Simulation summary

Calculations on Li4TiS4 (space group I-42m) with DFT-HSE06 yield a theoretical smallest direct gap of 3.998 eV. With SevenNet-l3i5 (machine-learned potential), we obtain for Cs3TeO3F3 (space group R3) a bulk modulus of 28 GPa. Calculations on magnesium ditantalate (MgTa$_{2}$O$_{6}$) (space group P4$_{2}$/mnm) (-4.5% equibiaxial strain in (001)) with DFT-PBEsol yield a volume of 10.7 Å³/atom. In experiments on unstrained MgTa2O6 (P42/mnm), the volume is 11.38 Å³/atom (diffraction). Calculations on hydrogen chloride (HCl) (space group Pnma) (under 1.5 GPa pressure) with r²SCAN+D3(BJ) yield a theoretical smallest direct gap of 6.361 eV. With SevenNet-l3i5 (machine-learned potential), we obtain for MgMnMo$_{2}$O$_{8}$ (space group P2) (+0.5% equibiaxial strain in (010)) a volume of 11.7 Å³/atom. Calculations on Rb$_{2}$TeO$_{2}$F$_{4}$ (space group I4/m) (uniaxial strain ∥ [100]: -1.5%) with DD-r²SCANH yield a theoretical band gap of 8.72 eV. With DFT-PBEsol, we obtain for TaAg$_{3}$Al$_{2}$ (space group P6$_{3}$/mmc) a density of states within about 0.4 eV of the Fermi level of 0.453 states/eV per atom, a shear modulus (Hill average) of 41.75 GPa, a Young's modulus (Hill average) of 113.0 GPa, an elastic constant C11 of 217.8 GPa, an elastic constant C12 of 125.5 GPa and an elastic constant C13 of 72.10 GPa. Calculations on CuGeSiP$_{3}$ (space group Cm) (-1.5% equibiaxial strain in (100)) with DFT-PBEsol yield a volume of 18.0 Å³/atom.